Simulation summary

ordered Na0.5Li0.5TaO3 (space group R3, no. 146), 1 + 1 superlattice | r²SCAN | formation energy -2.90 eV per atom
VNi3 (space group Pmmn, no. 59) | GGA-PBEsol | formation energy -0.27 eV per atom
Fr2PtH2 (space group I4/mmm, no. 139) | r²SCAN | formation energy -0.34 eV per atom
ZrSnSi2O8 (space group P2/c, no. 13), 2 + 2 superlattice | r²SCAN | formation energy -2.85 eV per atom
AgCu2I4 (space group P-42m, no. 111) | r²SCAN | formation energy -0.38 eV per atom
Pt2Cu3Ag3 (space group R-3m, no. 166), 1 + 1 superlattice | AM05 (remark: doubtful: it includes the strain energy of another functional's geometry) | formation energy 0.04 eV per atom
Al6N3P2As (space group Pm) | MS-PBEl (remark: doubtful: it includes the strain energy of another functional's geometry) | formation energy -0.74 eV per atom
ordered Sn0.5Ge0.5Te, 2D sheet | SevenNet-0 (machine-learned potential) (remark: doubtful: it includes the strain energy of another functional's geometry) | formation energy -0.15 eV per atom
ordered Sn0.5Ge0.5S (space group Pmc21, no. 26), 3 + 3 superlattice | r2SCAN+rVV10 | formation energy -0.44 eV per atom
Zr4MnFe3 (space group P4/mmm, no. 123) | BEEF-vdW (remark: doubtful: it includes the strain energy of another functional's geometry) | formation energy -0.17 eV per atom
GeGaBiSe (space group P3m1) | MACE-MPA-0+D3(BJ) (machine-learned potential) | formation energy -0.14 eV per atom
β-RbCuC2 | PBEsol+D3 | formation energy 0.49 eV per atom
Zr2CuAs2 (space group P63/mmc, no. 194) | GGA-PBEsol | formation energy -0.87 eV per atom
TiB (space group Pnma) | LDA (remark: doubtful: it includes the strain energy of another functional's geometry) | formation energy -0.87 eV per atom; vs experimental value: formation enthalpy = -160 kJ/mol, or -0.829 eV/atom (298 K)
inverse Heusler Fe2CoSi (space group F-43m) | OFR2 (remark: doubtful: it includes the strain energy of another functional's geometry) | formation energy -0.38 eV per atom
IrGe (space group P63/mmc, no. 194) | SOGGA (remark: doubtful: it includes the strain energy of another functional's geometry) | formation energy -0.27 eV per atom; vs experimental value: IrGe (Pnma): formation enthalpy = -66.2 kJ/mol, or -0.343 eV per atom (by direct synthesis calorimetry)
V2IrRh (space group Cmmm), 1 + 1 superlattice | GGA-PBEsol | formation energy -0.47 eV per atom
Ca2Pd4SnGeSi2 (space group P4mm), 2 + 2 superlattice | AM05 (remark: doubtful: it includes the strain energy of another functional's geometry) | formation energy -0.75 eV per atom
CuAgAs2S2 (space group Pmc21, no. 26), 1 + 1 superlattice | LDA (remark: doubtful: it includes the strain energy of another functional's geometry) | formation energy -0.14 eV per atom
IrPb2 (space group Fm-3m, no. 225) | mBEEF | formation energy 0.08 eV per atom
MgTaPtAu (space group P4mm), 1 + 1 superlattice | r²SCAN | formation energy -0.53 eV per atom
SrMgSb (space group I4/mmm) | HSE (remark: doubtful: it includes the strain energy of another functional's geometry) | formation energy -0.83 eV per atom
ordered Mg0.5Cd0.5At2 (space group I-4, no. 82), 1 + 1 superlattice | GGA-PBEsol | formation energy -0.76 eV per atom
CaMnAsH (space group P4/nmm, no. 129) | r²SCAN (remark: doubtful: it includes the strain energy of another functional's geometry) | formation energy -0.68 eV per atom
VCrW6 (space group Pmmm), 1 + 1 superlattice | r²SCAN | formation energy 0.02 eV per atom
Co4NiPt (space group P21/m, no. 11), 4 + 4 superlattice | SOGGA (remark: doubtful: it includes the strain energy of another functional's geometry) | formation energy -0.01 eV per atom
ordered CoZnSn0.5Ge0.5 (space group Cm, no. 8), 2 + 2 superlattice | MACE-MPA-0 (machine-learned potential) | formation energy -0.09 eV per atom
Co2Cu (space group I4/mmm, no. 139) | RPA@PBEsol (remark: doubtful: it includes the strain energy of another functional's geometry) | formation energy 0.12 eV per atom
ordered Hf1.5Ti1.5Al (space group Pmm2, no. 25), 1 + 1 superlattice | r²SCAN | formation energy -0.23 eV per atom
SrAuZn (space group Pnma, no. 62) | GGA-PBEsol | formation energy -0.55 eV per atom
BaEuCu2Se2F2 (space group P4mm), 1 + 1 superlattice | SevenNet-0 (machine-learned potential) | formation energy -2.00 eV per atom
Li2LaYCu4P4 (space group P-3m1), 1 + 1 superlattice | PET-MAD-S 1.6 (machine-learned potential) | formation energy -0.91 eV per atom